{"formula": "Pb5Sn3Te8 (lead tin telluride)", "sg": "Cmmm, No. 65", "xc": "PBE0", "calculated largest E_g near the Fermi energy [eV]": 0.953, "calculated gap between the highest occupied and lowest unoccupied levels [eV]": 0.953}
{"formula": "Mg2RuH6", "sg": "Fm-3m", "case": "neutral Mg-on-Ru antisite, 72-atom cell", "xc": "HSE06", "calculated largest E_g near the Fermi energy [eV]": 3.722, "calculated gap between the highest occupied and lowest unoccupied levels [eV]": 3.722}
{"formula": "GaAsS3Se", "sg": "P1, No. 1", "xc": "ωB97X", "calculated largest E_g near the Fermi energy [eV]": 7.666, "calculated gap between the highest occupied and lowest unoccupied levels [eV]": 7.666}
{"formula": "trirutile-type MgTa2O6", "case": "Sn_Mg, 1 in 4", "xc": "HSE06", "calculated largest E_g near the Fermi energy [eV]": 2.223, "calculated gap between the highest occupied and lowest unoccupied levels [eV]": 1.233, "lab value": "MgTa2O6 (P42/mnm): optical gap = 4.28 eV (at an unstated temperature, from the absorption edge in transmission, on a single crystal)"}
{"formula": "YMnGeO5", "sg": "P-1", "xc": "DD-r2SCANH", "calculated largest E_g near the Fermi energy [eV]": 3.675, "calculated gap between the highest occupied and lowest unoccupied levels [eV]": 3.675, "maximum site-projected spin moment [μ_B]": 3.466}
{"formula": "CaMg2MnSe4", "sg": "Fmmm", "case": "neutral Ca vacancy, 32-atom cell", "xc": "DSH", "calculated largest E_g near the Fermi energy [eV]": 1.063, "calculated gap between the highest occupied and lowest unoccupied levels [eV]": 0.722, "net spin magnetization integrated over the cell [μ_B]": 0.000, "maximum site-projected spin moment [μ_B]": 4.661}
{"formula": "cubic perovskite KTaO3", "case": "Na_K, 1 in 8", "xc": "HSE06", "calculated largest E_g near the Fermi energy [eV]": 3.587, "calculated gap between the highest occupied and lowest unoccupied levels [eV]": 3.587, "lab value": "undoped KTaO3 (perovskite, Pm-3m): band gap = 3.5 eV"}
{"formula": "Ag2CdSnSSe3", "sg": "Cm, No. 8", "case": "Te_Se (site 2 of 2), 1 in 12", "xc": "HSE06", "remark": "doubtful", "calculated largest E_g near the Fermi energy [eV]": 0.745}
{"formula": "In3Ga5P6As2", "sg": "R3m", "case": "neutral In vacancy (site 1 of 3), 48-atom cell", "xc": "r2SCAN+rVV10", "calculated largest E_g near the Fermi energy [eV]": 0.323, "calculated gap between the highest occupied and lowest unoccupied levels [eV]": 0.000}
{"formula": "triclinic CaGe2O5", "case": "C_O (site 1 of 5), 1 in 20", "xc": "DSH", "calculated largest E_g near the Fermi energy [eV]": 4.710, "calculated gap between the highest occupied and lowest unoccupied levels [eV]": 4.710, "net spin magnetization integrated over the cell [μ_B]": 2, "maximum site-projected spin moment [μ_B]": 1.149}
{"formula": "ordered WS1.5Te0.5", "sg": "P3m1, No. 156", "case": "neutral Vac_Te (site 2 of 2), 36-atom cell", "xc": "HSE06+D3(BJ)", "calculated largest E_g near the Fermi energy [eV]": 0.365, "calculated gap between the highest occupied and lowest unoccupied levels [eV]": 0.365}
{"formula": "AlB2As3", "sg": "I-4m2, No. 119", "case": "Cd_Al, 1 in 9", "xc": "mBJ", "calculated largest E_g near the Fermi energy [eV]": 0.852, "calculated gap between the highest occupied and lowest unoccupied levels [eV]": 0.000}
{"formula": "HfSnS4 (hafnium tin sulfide)", "sg": "C2/m, No. 12", "case": "Bi_Sn, 1 in 6", "xc": "HSE06+D3(BJ)", "calculated largest E_g near the Fermi energy [eV]": 1.286, "calculated gap between the highest occupied and lowest unoccupied levels [eV]": 0.000}
{"formula": "K3BAs2", "sg": "C2/c", "case": "P substituting for As, 1 in 8", "xc": "r2SCAN+D3(BJ)-ATM", "calculated largest E_g near the Fermi energy [eV]": 1.822, "calculated gap between the highest occupied and lowest unoccupied levels [eV]": 1.822}
{"formula": "ilmenite-type CaSnO3", "case": "Ru_Sn, 1 in 8", "xc": "HSE06", "remark": "doubtful", "calculated largest E_g near the Fermi energy [eV]": 2.332, "lab value": "undoped CaSnO3 (R-3): band gap = 4.4 eV (powder, optical absorption)"}
{"formula": "LiRh4GaO8 (lithium rhodium gallium oxide)", "sg": "F-43m, No. 216", "case": "neutral Ga_Rh, 56-atom cell", "xc": "BLYP", "calculated largest E_g near the Fermi energy [eV]": 0.822, "calculated gap between the highest occupied and lowest unoccupied levels [eV]": 0.822}
{"formula": "BaSrTiSe4 (barium strontium titanium selenide)", "sg": "P2_1/m, No. 11", "xc": "PBEsol", "calculated largest E_g near the Fermi energy [eV]": 1.638, "calculated gap between the highest occupied and lowest unoccupied levels [eV]": 1.638}
{"formula": "Hg2Zn5Te7 (mercury zinc telluride)", "sg": "R3m, No. 160", "xc": "HSE06", "calculated largest E_g near the Fermi energy [eV]": 1.101, "calculated gap between the highest occupied and lowest unoccupied levels [eV]": 1.101}
{"formula": "Fr2AsOF5", "sg": "I4mm, No. 107", "case": "neutral Vac_F (site 1 of 2), 36-atom cell", "xc": "HSE06", "remark": "doubtful", "calculated largest E_g near the Fermi energy [eV]": 2.445}
{"formula": "NaSr2InBr6", "sg": "R3", "xc": "DSH", "calculated largest E_g near the Fermi energy [eV]": 5.347, "calculated gap between the highest occupied and lowest unoccupied levels [eV]": 5.347}
{"formula": "MgZn5S3Se3", "sg": "Cm", "case": "P substituting for S (next to 2 Mg and 2 Zn), 11.1% P", "xc": "r2SCAN50", "remark": "doubtful", "calculated largest E_g near the Fermi energy [eV]": 3.176, "calculated gap between the highest occupied and lowest unoccupied levels [eV]": 3.176}
{"formula": "rhombohedral LaAlO3", "sg": "R-3c", "case": "Nb substituting for Al, 1 in 8", "xc": "PBEsol", "calculated largest E_g near the Fermi energy [eV]": 3.228, "calculated gap between the highest occupied and lowest unoccupied levels [eV]": 0.000, "lab value": "undoped LaAlO3 (R-3c): band gap = 5.6 eV (single crystal, optical measurement)"}
{"formula": "Al4TiGeO10", "sg": "Amm2, No. 38", "case": "Si_Al (site 2 of 2), 25% Si", "xc": "HSE06", "remark": "doubtful: the moment doesn't fit the electron count, so bands are partly filled on this k-mesh", "calculated largest E_g near the Fermi energy [eV]": 3.921, "calculated gap between the highest occupied and lowest unoccupied levels [eV]": 0.000, "net spin magnetization integrated over the cell [μ_B]": 0.500, "maximum site-projected spin moment [μ_B]": 0.472}
{"formula": "InSiTe3", "sg": "P-31m, No. 162", "xc": "CAM-B3LYP", "calculated largest E_g near the Fermi energy [eV]": 3.582, "calculated gap between the highest occupied and lowest unoccupied levels [eV]": 3.582}
{"formula": "CuBC4N4", "sg": "P-43m, No. 215", "case": "In_B, 1 in 4", "xc": "DD-RSH-CAM", "calculated largest E_g near the Fermi energy [eV]": 7.074, "calculated gap between the highest occupied and lowest unoccupied levels [eV]": 7.074}
{"formula": "Ba-Zn-Bi compound Ba2ZnBi2", "sg": "C2/c, No. 15", "case": "Sb_Zn, 1 in 6", "xc": "HSE06", "remark": "doubtful: a hybrid seldom loses a moment, so this one has probably kept a false state from its start", "calculated largest E_g near the Fermi energy [eV]": 0.215, "calculated gap between the highest occupied and lowest unoccupied levels [eV]": 0.000, "net spin magnetization integrated over the cell [μ_B]": 0.000, "maximum site-projected spin moment [μ_B]": 0.000}
{"formula": "wurtzite CdSe", "case": "Cu_Cd, 1 in 18", "xc": "HSE06", "calculated largest E_g near the Fermi energy [eV]": 1.224, "calculated gap between the highest occupied and lowest unoccupied levels [eV]": 0.000, "net spin magnetization integrated over the cell [μ_B]": 0.991, "maximum site-projected spin moment [μ_B]": 0.258, "lab value": "undoped CdSe (P63mc): band gap = 1.7 eV (bulk)"}
{"formula": "InAlO2", "sg": "R-3m", "case": "neutral O interstitial, 28-atom cell", "xc": "AK13", "calculated largest E_g near the Fermi energy [eV]": 1.155, "calculated gap between the highest occupied and lowest unoccupied levels [eV]": 1.155}
{"formula": "CdHg2Te3", "sg": "Cc", "xc": "HSE06", "calculated largest E_g near the Fermi energy [eV]": 0.417, "calculated gap between the highest occupied and lowest unoccupied levels [eV]": 0.417}
{"formula": "ordered Hg0.6Zn0.4Se0.4Te0.6", "sg": "Cm, No. 8", "case": "neutral Vac_Te (site 3 of 3), 30-atom cell", "xc": "r2SCAN0", "calculated largest E_g near the Fermi energy [eV]": 2.141, "calculated gap between the highest occupied and lowest unoccupied levels [eV]": 2.141}
{"formula": "RbBrCl2", "sg": "R-3m, No. 166", "case": "I_Br, 1 in 12", "xc": "GW (G₀W₀@PBEsol)", "calculated largest E_g near the Fermi energy [eV]": 4.739, "calculated gap between the highest occupied and lowest unoccupied levels [eV]": 4.739}
{"formula": "ordered WSe1.5Te0.5", "sg": "P3m1, No. 156", "xc": "HLE17", "calculated largest E_g near the Fermi energy [eV]": 0.408, "calculated gap between the highest occupied and lowest unoccupied levels [eV]": 0.408}